Simulation summary

| crystal | space group | system | measured | method | remark | result |
|---|---|---|---|---|---|---|
| bcc Co | - | - | Co (P63/mmc): shear modulus 76.532 GPa, Young's modulus 210 GPa (298 K) | MEAM (force field) | doubtful: the cell is unstable against strain in DFT | arithmetic mean of the Voigt and Reuss shear moduli 79.22 GPa; E_Hill 209.6 GPa |
| calcite CaCO3 | - | - | density 2.712 g/cm³ (calcite, 298 K, X-ray density), a = 4.99, c = 17 Å (calcite) | DFT-PBE | - | theoretical density 2.615 g/cm3; avg. NN distance rNN 1.517 Å; lattice parameter a 5.054 Å; c-axis lattice parameter 17.25 Å; ⟨d⟩ from the Ca site to its 6 NNs 2.387 Å |
| Fe7PtPd6 | P4/mmm | - | - | MACE-MPA-0 (machine-learned potential) | - | atomic volume 14.0 Å3/atom |
| IrCS4 | P2_1/c | +1.5% uniaxial strain along [100] | - | DFT (r2SCAN) | - | density of states within about 0.4 eV of the Fermi energy 0.124 states/eV per atom |
| ordered AlAs0.5Sb0.5 | P-4m2 | - | - | PBE+D3 | without LO-TO splitting | maximum zone-center phonon frequency (no LO-TO splitting) 357 1/cm |
| MnCuCd2 | P4/mmm | +2.4% biaxial strain in the (001) plane | - | DFT-PBE | - | atomic volume 17.3 Å3/atom |
| Al3Ga4As7 | R3m | - | - | PET-MAD-S 1.6 (machine-learned potential) | - | lowest optical phonon frequency at Γ (imaginary shown as negative) 35.66 1/cm |
| Ga8P7Sb | Cm | - | - | PBE+D3(BJ) | - | direction-averaged hole mass mh (harmonic mean) 0.197 mₑ |
| W2MoSi6 | Fmmm | +1.6% uniaxial strain along [010], other dimensions held | - | DFT-PBE | - | ΔE vs. the undeformed cell 5.273 meV/atom; uniaxial normal stress (compression negative) 7.682 GPa |
| Nb3CN2 | C2/m | - | - | DFT-PBEsol | - | density of states within about 0.4 eV of the Fermi energy 0.428 states/eV per atom |
| HfZrS2Se2 | P3m1 | -1.2% biaxial strain in the (0001) plane | - | GLLB-SC | - | conduction-band effective mass 0.51 mₑ |
| Nb3MoCo12 | P4/mmm | -1% biaxial strain in the (001) plane | - | DFT-PBE | - | theoretical energy gap 0.00 eV |
| Co3IrSi4 | R3 | - | - | MACE-MPA-0 (machine-learned potential) | - | arithmetic mean of the Voigt and Reuss shear moduli 115.4 GPa; E_Hill 300.3 GPa; elastic stiffness c11 397.1 GPa; elastic stiffness c12 165.9 GPa; elastic stiffness c13 176.8 GPa; elastic stiffness c33 436.0 GPa |
| HfZr7N8 | I4/mmm | -1% uniaxial strain along [100] | - | PET-OMat-S (machine-learned potential) | - | atomic volume 12.0 Å3/atom |
| AuAlTi2O6 | Pmm2 | at 15 GPa | - | MACE-MPA-0 (machine-learned potential) | - | atomic volume 10.7 Å3/atom |
| B2 ScPt | Pm-3m | - | volume 17.45 Å³/atom (diffraction) | PET-MAD-S 1.6 (machine-learned potential) | - | atomic volume 17.7 Å3/atom |
| ordered Sn0.7Si0.3 | Imm2 | +1% biaxial strain in the (001) plane | - | DFT-PBEsol | - | distance from tin to the furthest atom in its first coordination sphere 3.165 Å; ε⊥ (normal to the (001) plane) -1.261 % |
| Sc2Ti2O7 | C2/m | +1.5% uniaxial strain along [100] | - | DFT-PBEsol | - | lattice parameter a 6.438 Å; cell length b 8.796 Å; c-axis lattice parameter 5.144 Å; theoretical density 3.446 g/cm3; avg. NN distance rNN 1.873 Å; minimum first-shell coordination distance d_min of Sc 2.050 Å |
| NiFe | C2/c | - | - | DFT-PBEsol | - | formation energy 0.00 eV atom⁻¹ |
| LuCoSi2 | Immm | - | - | DFT-PBE | - | max. atomic spin moment ms 0.000 Bohr magnetons |
| Sb2Se3 | Pnma | - | formation enthalpy -0.2647 eV/atom (298 K) | PET-OMAD-S+D3(BJ) (machine-learned potential) | - | formation energy -0.25 eV atom⁻¹ |
| InB3N2P2 | P3m1 | - | - | rev-vdW-DF2 | - | atomic volume 13.9 Å3/atom |
| rock-salt ZrN | Fm-3m | - | - | PW91 | doubtful: it includes the strain energy of another functional's geometry | ΔE (vs. P63/mmc phase) -51.44 meV/atom |
| ZnSnS2 | R-3m | - | - | WC | - | lowest optical phonon frequency at Γ (imaginary shown as negative) 48.22 1/cm |
| orthorhombic GeS | - | - | formation enthalpy -69 kJ/mol (298 K) | DFT-PBE | doubtful: it includes the strain energy of another functional's geometry | formation energy -0.28 eV atom⁻¹ |
| Bi2Te3 | - | 2D slab, +1% biaxial strain in its plane | - | DFT-PBE | - | ΔE vs. the undeformed cell 1.338 meV/atom; mean in-plane stress (σxx + σyy)/2 (negative in compression) 0.648 N/m |
| NbTi3Si8 | Pmm2 | - | - | DFT-PBEsol | doubtful: the average over energy may be far from the value at the Fermi level itself, and can even change the other way | density of states within about 0.4 eV of the Fermi energy 0.330 states/eV per atom |
| Au2In3Sn | R3m | +1.5% uniaxial strain along [1-100] | - | DFT-PBEsol | - | lattice parameter a 4.687 Å; c-axis lattice parameter 22.70 Å; theoretical density 9.987 g/cm3; avg. NN distance rNN 2.830 Å; minimum first-shell coordination distance d_min of In 2.812 Å; distance from indium to the furthest atom in its first coordination sphere 2.882 Å |
| alpha-SnCN2H5I3 | Amm2 | +3% uniaxial strain along [010], other dimensions held | - | HSE06@PBE | - | theoretical direct band gap 1.315 eV |
| ordered Hf0.5Zr0.5Se2 | Pc | - | - | HSE06@PBE | - | theoretical energy gap 1.61 eV |
| LiBSe2 | P3m1 | - | - | PET-OMAD-S (machine-learned potential) | - | formation energy -0.31 eV atom⁻¹ |
| ZrO2 | P42/nmc | -4.5% biaxial strain in the (100) plane | ZrO2 (tetragonal, P42/nmc): smallest direct gap 5.87 eV (film, nanostructure, 5 nm layers in Al2O3 nanolaminate, Al2O3 absorption subtracted, optical transmission and reflection) | DFT-PBE | - | theoretical direct band gap 3.826 eV |